DFT results

Crystal; Symmetry; Case; Theory; Remark; Result; lab value
In₂C₃N₆; C2/m, #12; cell parameters taken from Y₂C₃N₆; evGW0@r2SCAN; -; computed band-gap energy 1.6 eV; -
Cd₄MnSeTe₄; R3m, #160; -; DFT-HSE06; not the ground state; "ρ_calc 5.421 g/cm3; mean nearest-neighbour (NN) spacing 2.764 angstrom; a 4.562 angstrom; c-axis length 55.77 angstrom; average Mn-site bond length (4 nearest neighbors) 2.773 angstrom"; -
Ge₃Si₂C; P3m1, #156; biaxial ε_∥ = +0.5%, (101̄0) plane; GFN1-xTB (tight binding); -; average volume per atom 20 A^3/atom; -
Sr4Zn2SbAsBi2; Cm; -; DFT-PBEsol; -; elastic-constant Debye temperature T_D 203.8 K; -
ordered Cs₀.₅Rb₀.₅GeF₃; Pm, #6; -; DFT-HSE06; -; ΔH_f -2.5 eV atom⁻¹; -
ZrPd₂Cu; I4/mmm, #139; -; DFT (LDA); -; average volume per atom 15 A^3/atom; -
MgLa₃O; Pm3̄m, #221; -; SevenNet-l3i5 (machine-learned potential); -; lowest zone-center optical phonon frequency (negative if imaginary) 51.13 cm^-1; -
Li₂CrOF₅; Cm, #8; cell parameters taken from Li₂MoOF₅; DFT-HSE06; -; computed band-gap energy 4.1 eV; -
MgIr₃; Imm2, #44; biaxial ε_∥ = -1.5%, (001) plane; DFT-HSE06; -; "electronic DOS in a window of about ±0.2 eV centered on the Fermi energy 0.340 states/eV per atom; mean Fermi velocity ⟨v_F⟩ 7.416 10⁵ m/s; total energy per atom referenced to zero strain 11.58 meV atom⁻¹; mean in-plane stress σ_∥ (positive = tensile) -8.885 GPa"; -
CdZn₂S₃; P6₃mc, #186; -; DFT-r2SCAN; -; average volume per atom 21 A^3/atom; -
Rb₂PdOSe; Imm2, #44; sheared by +3.6% between the [010] and [001] axes; PET-OMat-S (machine-learned potential); -; lowest zone-center optical phonon frequency (negative if imaginary) 44.65 cm^-1; -
YSc₂AlN₄; R3̄m, #166; P = 9 GPa; DFT-PBEsol; without LO-TO splitting; highest optical phonon frequency at Γ 692 cm^-1; -
InSb-IV; Cmcm, #63; uniaxial strain ∥ [001]: +2.4%; DFT-r2SCAN; -; average volume per atom 29 A^3/atom; unstrained InSb (F-43m): volume 33.85 Å³/atom (diffraction)
PtSi; P4/nmm, #129; -; DFT (LDA); -; electronic DOS in a window of about ±0.4 eV centered on the Fermi energy 0.161 states/eV per atom; -
IrCoSi₂; Pmn2₁, #31; cell parameters taken from IrPdSi₂; DFT-r2SCAN; -; electronic DOS in a window of about ±0.2 eV centered on the Fermi energy 0.754 states/eV per atom; -
ordered PbZnSe₁.₅Te₀.₅; Cm, #8; -; HSEsol; -; average volume per atom 28 A^3/atom; -
K2SeSO5; P1; -; r2SCAN+rVV10; -; ΔH_f -1.5 eV atom⁻¹; -
NaBaBO₃; C2/m, #12; -; DFT-r2SCAN; -; "a 9.570 angstrom; cell length b 5.561 angstrom; c-axis length 6.154 angstrom; ρ_calc 4.500 g/cm3; mean nearest-neighbour (NN) spacing 1.776 angstrom; β angle of the conventional unit cell 99.02 deg"; a = 9.561, b = 5.561, c = 6.173 Å (diffraction, on the paper's own axes)
Y3Au2Ga; P4/mmm; +1.5% uniaxial strain along [100]; DFT-r2SCAN; -; "c-axis length 10.72 angstrom; ρ_calc 8.757 g/cm3; mean nearest-neighbour (NN) spacing 3.094 angstrom; d_min(Ga–first shell) 3.103 angstrom; longest Ga bond length in the first coordination shell 3.103 angstrom; average strain perpendicular to the loading direction -0.513 %"; -
MgAl₂O₄ spinel; -; biaxial ε_∥ = -1%, (110) plane; rMGGAC; -; computed band-gap energy 6.6 eV; -
V₂Pd₃; I4/mmm, #139; -; DFT-PBEsol; -; "C33 323.0 GPa; C44 117.8 GPa; ν_VRH 0.309; aggregate compressional wave velocity V_P 5.791 km/s; transverse acoustic velocity v_T in polycrystalline form 3.046 km/s; elastic-constant Debye temperature T_D 422.8 K"; -
PbSnTe₂; R3m, #160; -; revPBE0; -; computed direct band gap 2.029 eV; -
ZnY3C; Pm-3m; -; DFT-r2SCAN; doubtful: the average over energy may be far from the value at the Fermi level itself, and can even change the other way; electronic DOS in a window of about ±0.2 eV centered on the Fermi energy 1.289 states/eV per atom; -
ordered Sc₀.₈Ga₀.₂N; C2/m, #12; -; PET-OMat-S (machine-learned potential); -; bulk modulus 192 GPa; -